{"formula": "MnGeO3 ilmenite", "xc": "HSE06, on the structure from r2SCAN+U", "electronic dielectric constant": 3.87}
{"formula": "BiScO4", "sg": "I41md", "xc": "r2SCANh", "static relative permittivity": 16.5}
{"formula": "Cu2SiTe3", "sg": "Cc", "xc": "Boltzmann equation in r2SCAN", "anisotropy factor κ_lat(max)/κ_lat(min) at T = 300 K from the BTE with the r2SCAN meta-GGA": 1.06, "minimum principal component of κph(300 K) from the BTE at the r²SCAN level [W/m-K]": 6.12, "average phonon linewidth-to-frequency ratio at 300 K from the Boltzmann transport equation with r2SCAN [%]": 1.30, "isotropic average of the lattice thermal conductivity tensor at 300 K (Boltzmann transport, r2SCAN meta-GGA) [W/m-K]": 6.25}
{"formula": "Ba2S3", "sg": "C2/c", "xc": "a fit to the RPA's screening (on r2SCAN's bands)", "screening parameter [Å⁻¹]": 1.23}
{"formula": "Mg2As2O7", "sg": "C2", "xc": "r2SCAN", "crystal density [g/cm^3]": 3.97, "E_hull (compound itself excluded from the hull) [meV atom⁻¹]": -5, "energy of cohesion [eV atom⁻¹]": 4.69, "measured": "Mg2As2O7 (thortveitite type, C2/m): density = 3.982 g/cm³ (directly measured density)"}
{"formula": "SrPd2Si2", "sg": "I4/mmm", "xc": "r2SCAN", "crystal density [g/cm^3]": 6.37, "E_hull (compound itself excluded from the hull) [meV atom⁻¹]": -14, "density of states at the Fermi energy [per eV per atom]": 0.54}
{"formula": "Mn3Fe2Ge3O12 garnet", "xc": "r2SCAN+U", "average volume per atom [A^3/atom]": 11.1, "measured": "volume = 11.04 Å³/atom (diffraction)"}
{"formula": "Ba3(BO3)P", "sg": "P63/mmc", "xc": "r2SCAN", "shear modulus μ [GPa]": 30, "Young's modulus E [GPa]": 75}
{"formula": "AgHg2AlSe4(102) surface", "sg": "I-4", "xc": "r2SCAN", "surface energy per unit area [J/m^2]": 0.29}
{"formula": "Cd6MnO8", "sg": "Fm-3m", "xc": "r2SCAN", "integrated intensity of the strongest infrared band [km/mol per formula unit]": 2797, "summed intensity of all IR-active modes per unit volume [km/mol per Å³]": 46.01, "fraction of the total IR intensity in the strongest line [%]": 31, "maximum phonon frequency ω_max at the Gamma point (no NAC) [cm^-1]": 546}
{"formula": "Ti5Sn2(401) surface", "sg": "C2/m", "xc": "r2SCAN", "work function [eV]": 4.08}
{"formula": "Tm6Ni2Sn", "sg": "Immm", "case": "wavelength: 430, thickness: 10", "xc": "r2SCAN, for the best-conducting or the mean polarisation", "remark": "above a zero of ε1 at 0.63 eV that is too damped to count", "energy of the first plasmon for the polarisation of highest conductivity or averaged over polarisations [eV]": 13.73}
{"formula": "NdCoGe", "sg": "P4/nmm", "xc": "r2SCAN+DMFT at 600 K with a fixed double counting, paramagnetic, with an assumed rate for phonons", "remark": "with mostly assumed scattering", "DMFT resistivity at 600 K [uOhm cm]": 130}
{"formula": "Ti2TaC2", "sg": "C2/c", "xc": "the Boltzmann equation for a metal (on r2SCAN's electron-phonon coupling, with PBEsol's spin-orbit correction)", "electronic mean free path ℓ at T = 300 K from r²SCAN, with any spin–orbit coupling correction included [nm]": 6.2, "phonon contribution to the electrical resistivity at 300 K [uOhm cm]": 25.08, "r2SCAN square-wire resistivity ρ (w = 8 nm, T = 300 K, any SOC correction included) [uOhm cm]": 38.5, "r2SCAN Drude scattering time τ of electrons at 300 K, including any SOC correction [fs]": 13.1, "r2SCAN electrical resistivity anisotropy ratio (max/min, including any SOC correction)": 1.99, "electrical resistivity due to phonon scattering at 300 K in the direction of highest conductivity (r²SCAN plus any spin-orbit coupling correction) [uOhm cm]": 18.53}
{"formula": "beta-TeO3(10-10) surface", "xc": "r2SCAN+rVV10", "surface energy per unit area [J/m^2]": 1.67}
{"formula": "AgGa3As2Se2", "sg": "P-4m2", "xc": "r2SCAN", "crystal density [g/cm^3]": 5.43, "E_hull (compound itself excluded from the hull) [meV atom⁻¹]": 17, "energy of cohesion [eV atom⁻¹]": 3.25}